Calculated properties

With PET-OMat-S (machine-learned potential), we obtain for D022 zirconium trialuminide (space group I4/mmm) an atomic volume of 17.6 A^3/atom.

With PET-MAD-S 1.6 (machine-learned potential), we obtain for Rb2AuI (space group Cmcm) an atomic volume of 43.4 A^3/atom.

With DFT (LDA), we obtain for In3Se2S2 (space group C2/m) (-3% (001) biaxial strain) an atomic volume of 22.1 A^3/atom.

With hybrid DFT (HSE06), we obtain for CaAsN (space group P21/m) an atomic volume of 18.3 A^3/atom.

With PET-OMat-S (machine-learned potential), we obtain for MgTlSbCl6 (space group P312) an atomic volume of 31.8 A^3/atom.

Calculations on α-La2W2O9 with MACE-MPA-0+D3(BJ) (machine-learned potential) yield an atomic volume of 13.7 A^3/atom. In the lab, La2W2O9 (P-1) shows a volume of 13.37 Å³/atom (293 K, diffraction).

Calculations on SrMgAg2 (space group R-3m) with DFT (r2SCAN) yield an atomic volume of 26.2 A^3/atom.

Calculations on ordered ZnGaSnSb2.5As0.5 (space group C2) with r2SCAN+SOC yield an atomic volume of 29.7 A^3/atom.

Calculations on Na2AlI3 (space group Immm) with PET-OMat-S (machine-learned potential) yield an atomic volume of 35.8 A^3/atom.

With vdW-DF-cx, we obtain for BiSF (space group P3m1) an atomic volume of 19.9 A^3/atom.

Calculations on Ca2ScWS3O3 (space group P1) with r2SCAN+D3(BJ)-ATM yield an atomic volume of 17.0 A^3/atom.

With MACE-MPA-0+D3(BJ) (machine-learned potential), we obtain for BaSrO4 (space group Cmmm) an atomic volume of 15.9 A^3/atom.

Calculations on TiMo7 (space group P4/mmm) (-3% (001) biaxial strain) with HISS yield an atomic volume of 14.7 A^3/atom.

With DFT (r2SCAN), we obtain for YZrCd2 (space group P4/mmm) an atomic volume of 23.6 A^3/atom.

With LAK, we obtain for Hf2CB (space group P4/nmm) an atomic volume of 13.4 A^3/atom.

Calculations on ReB2-type ruthenium diboride (ε_[0001] = -1%, uniaxial) with r2SCAN-L yield an atomic volume of 8.9 A^3/atom. In the lab, unstrained RuB2 (Pmmn) shows a volume of 8.97 Å³/atom (diffraction).